With vdW-DF, we obtain for La1 Ru2 Zr2 (space group I4/mmm, tetragonal) (remark: doubtful: it includes the strain energy of another functional's geometry) a formation energy of -0.42 eV/atom.
With HSE06, we obtain for As1 In2 Sn1 (space group P6<sub>3</sub>/mmc, hexagonal) a volume of 25.8 Å³/atom.
Calculations on SZO (SrZrO<sub>3</sub>) (space group R-3, rhombohedral) with optB88-vdW yield a volume of 15.1 Å³/atom. Experiment gives SrZrO3 (Pnma) a volume of 13.79 Å³/atom (diffraction).
Calculations on S6 Sn1 Zr2 (space group P-3m1, trigonal) (-3.6% equibiaxial strain in (0001)) with HSE06+D3 yield a calculated band gap of 1.35 eV.
Calculations on ordered YGa<sub>2</sub>Al<sub>0.5</sub>In<sub>0.5</sub>N<sub>4</sub> (space group Amm2, orthorhombic) with PET-OMat-S (machine-learned potential) yield a formation energy of -0.70 eV/atom.
With M06-SX, we obtain for Cr1 Mn2 Se4 (space group P-42m, tetragonal) (lattice fixed to that of Cu<sub>2</sub>CrSe<sub>4</sub>) (remark: doubtful) a net magnetic moment of 0.58 μB/atom.
Calculations on Ba1 O3 Ta1 (space group Pm-3m, cubic) with PBEsol yield a formation energy of -2.96 eV/atom.
Calculations on a 2D slab of Mo1 Se8 Sn3 with LDA (remark: not the ground state) yield a net magnetic moment of 0.05 μB/atom.
Calculations on a 2D slab of Hf1 S6 Sn2 (+4.8% in-plane biaxial strain) with r2SCAN (remark: doubtful) yield a hole mass (harmonic mean over directions) of 1.505 m_e.
With r2SCAN, we obtain for As4 Mn1 Rh3 (space group Pm, monoclinic) a volume of 15.8 Å³/atom.
With rev-vdW-DF2, we obtain for S5 Sn3 Te1 (space group P31m, trigonal) an elastic constant C33 of 25.33 GPa, an elastic constant C44 of 9.43 GPa and a Poisson's ratio (Hill average) of 0.253.
With PET-OMat-S (machine-learned potential), we obtain for Ge2 Hf1 Ni1 Pd2 (space group P-4m2, tetragonal) a volume of 16.5 Å³/atom.